First-principles data

[OFR2] Ba2AlTaO6 in Fm-3m: me* = 0.89 m₀
[HSE06] baddeleyite-type NbNO in P21/c, +0.5% biaxial strain in the (010) plane: cell volume per atom = 10.6 Å³ per atom [expt.: unstrained NbNO (P21/c): volume = 10.65 Å³/atom (diffraction)]
[PBEsol] SrZnSeO5 in C2/c: hole effective mass (harmonic mean over directions) = 1.973 m₀
[PBEsol] Ba5SrTe2Se4 in C2/m: hole effective mass (harmonic mean over directions) = 0.471 m₀, Hill shear modulus = 21.51 GPa, polycrystalline Young's modulus (Hill) = 54.22 GPa, Poisson's ratio from the Hill-averaged bulk and shear moduli = 0.260, longitudinal sound speed in the polycrystalline material = 3.596 km s⁻¹
[optB88-vdW] Cd2AsI in I-42d, at 3 GPa: cell volume per atom = 32.4 Å³ per atom
[optB88-vdW] LiBaAs in P-6m2: computed band gap Eg = 0.76 eV
[HSE06] BeZnS2 in P3m1: computed band gap Eg = 4.19 eV
[HSE06] ordered TiSi0.5Ge1.5 in Cm: density of electronic states g(E) within roughly 0.2 eV on either side of the Fermi level = 0.378 states/eV per atom
[PBEsol] ordered CaSn2Se2.5S0.5 in Cmmm: bulk elastic modulus = 55 GPa
[LDA] Ba2AuP in Fm-3m (remark: without LO-TO splitting): highest-frequency Γ mode without LO–TO splitting = 152 1/cm
[PET-MAD-S 1.6 (machine-learned potential)] In5GaP6 in P-4m2: ΔHf = -0.38 eV/atom
[PBEsol] ordered Sn0.25Ge0.25Si0.5O2 in Cmmm (remark: without LO-TO splitting): highest-frequency Γ mode without LO–TO splitting = 860 1/cm
[mBJ] NaTlS in P3m1 (remark: doubtful): me* = 0.61 m₀
[SevenNet-l3i5 (machine-learned potential)] ordered Na0.5Li0.5Se in P-6m2: ΔHf = -0.86 eV/atom
[PBEsol] BaAg2HfS4 in I222: hole effective mass (harmonic mean over directions) = 0.348 m₀, Hill shear modulus = 13.18 GPa, polycrystalline Young's modulus (Hill) = 35.70 GPa, highest zone-center phonon frequency of the computed cell = 354.4 1/cm, Poisson's ratio from the Hill-averaged bulk and shear moduli = 0.354, longitudinal sound speed in the polycrystalline material = 3.195 km s⁻¹
[PBEsol] Sc2Zr2Au in I4/mmm: ΔHf = -0.33 eV/atom